First-principles data

[WC] cubic aluminum trifluoride, under biaxial strain of +1% in the (001) plane: volume per atom = 12 Å³ per atom [experimental value: unstrained AlF3 (R-3c): volume = 10.90 Å³/atom (diffraction)]
[hybrid DFT (HSE06)] SnO2 (stannic oxide) in P6_222, hexagonal: computed energy gap = 3.7 eV [experimental value: SnO2 (rutile, P42/mnm): band gap = 3.5 eV]